Calculated properties

At the r²SCAN+rVV10 level, Zn2GeTe4 (I-4, tetragonal) (remark: doubtful) shows an electron band mass of 0.40 m0.

Experiment gives unstrained WP (Pnma) a volume of 14.39 Å³/atom (diffraction). According to DFT (r2SCAN), MnP-type WP (-2% uniaxial strain along [100]) has an atomic volume of 14 A^3/atom.

Measurements on unstrained BiFeO3 (R3c) find a volume of 12.46 Å³/atom (298 K, diffraction). According to DFT (r2SCAN), rhombohedral BiFeO3 (R3c) (-1% uniaxial strain along [0001]) has an atomic volume of 12 A^3/atom.

At the HISS level, Fr2Cs3NaH6 (Cm) shows an atomic volume of 29 A^3/atom.

At the hybrid DFT (HSE06) level, BaHfSb2 (C2/m, monoclinic) shows a density of states within about 0.4 eV of the Fermi energy of 0.155 states/eV per atom.

At the HSE12s level, BaAu2SiSe2Te2 (C2) shows a lowest optical phonon frequency at Γ (imaginary shown as negative) of 20.64 cm-1.

According to optB88-vdW, Hf2ZrGa3Al6 (Fmmm) (+0.8% biaxial strain in the (001) plane) has a density of states within about 0.4 eV of the Fermi energy of 0.321 states/eV per atom.

At the r²SCAN+rVV10 level, TiMoS3Se (Cm, monoclinic) shows an atomic volume of 19 A^3/atom.

According to hybrid DFT (HSE06), TaTiW2 (Imm2) has a density of states within about 0.2 eV of the Fermi energy of 0.706 states/eV per atom and a Fermi-surface average of vF of 5.006 10⁵ m/s.

At the SevenNet-l3i5 (machine-learned potential) level, B3AlP3Sb (Cm, monoclinic) shows a bulk modulus of 118 GPa.

According to hybrid DFT (HSE06), Mg3PtCu2 (P4/mmm, tetragonal) has a density of states within about 0.2 eV of the Fermi energy of 0.277 states/eV per atom.

At the DFT (PBEsol) level, chalcopyrite ZnSiAs2 (remark: without LO-TO splitting) shows a highest optical phonon frequency at Γ of 390 cm-1.

According to hybrid DFT (HSE06), ZrTiTa2Si2 (I4mm, tetragonal) has a density of states within about 0.4 eV of the Fermi energy of 0.407 states/eV per atom and a highest phonon frequency at q = 0 for the cell used in the calculation of 402.6 cm-1.

At the hybrid DFT (HSE06) level, Au2CdSiSeS2Te (Cm) shows a calculated density of 6.557 g/cm3, an average distance from each atom to its closest neighbor of 2.322 Å, a lattice constant a of 8.785 Å, a lattice constant b of 8.091 Å, a lattice constant c of 7.146 Å and a lattice angle β of the conventional cell of 126.6 °.

At the TPSS level, Hf2MoAu (P4/mmm) shows a density of states within about 0.2 eV of the Fermi energy of 0.759 states/eV per atom and a Fermi-surface average of vF of 4.178 10⁵ m/s.

At the vdW-DF-cx level, TiV2Au (F-43m) shows a density of states within about 0.2 eV of the Fermi energy of 1.257 states/eV per atom and a Fermi-surface average of vF of 2.199 10⁵ m/s.

According to DFT (PBEsol), In3AlP4 (I-42m) has a bulk modulus of 71 GPa.

At the rSCAN level, BaCaIn2Al2Te8 (P422, tetragonal) (-3% biaxial strain in the (001) plane) shows a calculated minimum direct band gap of 1.224 eV.

According to hybrid DFT (HSE06), Ag2PbBr4 (C2/m, monoclinic) has a lowest optical phonon frequency at Γ (imaginary shown as negative) of 22.10 cm-1.

According to PET-OMat-S (machine-learned potential), HfSiCSn (R3m, rhombohedral) has an atomic volume of 19 A^3/atom.

According to r²SCAN+D3(BJ)-ATM, Lu3ScN2O3 (Cm) has an electron band mass of 0.81 m0.

Experimentally, YTaO4 (M' monoclinic, P2/c) has a formation enthalpy of -2067 kJ/mol (powder, 298 K, oxide melt solution calorimetry with literature oxide enthalpies). At the DFT (LDA) level, YTaO4 (I-4m2, tetragonal) shows a ΔEf of -3.6 eV/atom.

According to PET-OMAD-S (machine-learned potential), Mg2Pb3 (R-3m, rhombohedral) (+1.2% shear strain between [0001] and [11-20]) has a lowest optical phonon frequency at Γ (imaginary shown as negative) of 13.08 cm-1.

At the PET-OMat-S (machine-learned potential) level, Ba3Fe2S6 (I4/mmm, tetragonal) (remark: not the ground state) shows a ΔEf of -1.3 eV/atom.

At the MEAM (force field) level, NiAl3 (C2/m, monoclinic) (-1% uniaxial strain along [100]) (remark: doubtful: it relaxed to a cell whose proportions differ from the given one's by over 8%) shows a lowest optical phonon frequency at Γ (imaginary shown as negative) of 149.1 cm-1.

According to N12, FrCs3I4 (Cmmm, orthorhombic) has a lowest optical phonon frequency at Γ (imaginary shown as negative) of 17.56 cm-1, a mean clamped-ion dielectric constant of 2.686 and an orientationally averaged refractive index in the long-wavelength limit of 1.639.

At the DFT (PBEsol) level, Zn2HfSiO6 (R3, rhombohedral) shows a mh* (harmonic average over directions) of 2.963 m0, a Voigt–Reuss–Hill shear modulus of 105.9 GPa, an E_Hill of 273.8 GPa, a C11 of 413.1 GPa and a C12 of 175.5 GPa.

According to DFT (PBEsol), Na3ClBr2 (P-3m1, trigonal) (at 0.5 GPa) has an atomic volume of 24 A^3/atom.

At the optB88-vdW level, Sn4PbSeTe4 (Cm) (remark: doubtful: it includes the strain energy of another functional's geometry) shows a ΔEf of -0.4 eV/atom.

At the DFT (r2SCAN) level, BaLaZr2O6 (P4/mmm) shows a calculated density of 6.316 g/cm3, an average distance from each atom to its closest neighbor of 2.246 Å, a lattice constant a of 4.180 Å, a lattice constant c of 8.346 Å and a mean Zr-site bond distance (CN = 6) of 2.091 Å.

Measurements on Be (P63/mmc) find a volume of 8.11 Å³/atom (diffraction). According to DFT (PBEsol), Be (P63/mmc) has an atomic volume of 8 A^3/atom.

At the DFT (PBEsol) level, YZnGa2Al4 (P4/mmm, tetragonal) shows an atomic volume of 18 A^3/atom.